1. CsZn2Al2 (space group I4/mmm): PET-OMat-S (machine-learned potential) volume 25.7 Å³/atom
2. Li2SeO (space group P63mc): MACE-MPA-0 (machine-learned potential) lowest optical phonon at the zone centre (negative if imaginary) -147.4 cm⁻¹
3. Ga2NP (space group P3m1), at a pressure of 2.5 GPa: LAK density of states within about 0.2 eV of the Fermi level 0.045 states/eV per atom
4. WSSe, free-standing 2D crystal, strained +0.75% along both in-plane axes: PBEsol (remark: doubtful) ionization energy 5.85 eV
5. Ga4AlP4As (space group R3m): PBEsol hole mass (harmonic mean over directions) 0.217 m_e
6. MgIr2O4 (space group Fd-3m), +3% equibiaxial strain in (001), other strain components zero: HSE06@PBE theoretical band gap 2.40 eV
7. CSi5 (space group Imm2): LDA volume 15.8 Å³/atom
8. Sn4S7Se (space group P3m1), uniaxial [0001] strain of +4.5%: r2SCAN+D3(BJ) hole mass (harmonic mean over directions) 0.527 m_e
9. Sc3AlGaN5 (space group Imm2): PBE lowest optical phonon at the zone centre (negative if imaginary) -68.25 cm⁻¹
10. Hf2ZrSe3Te3 (space group Cm): PBE+D3(BJ) volume 26.7 Å³/atom
11. PbCdSe2 (space group Cm): PBE density of states within about 0.2 eV of the Fermi level 0.070 states/eV per atom
12. tetra-auricupride (AuCu), (001) plane strained biaxially by +1%: PBEsol volume 14.5 Å³/atom; vs measured: unstrained AuCu (P4/mmm): volume 14.39 Å³/atom (diffraction)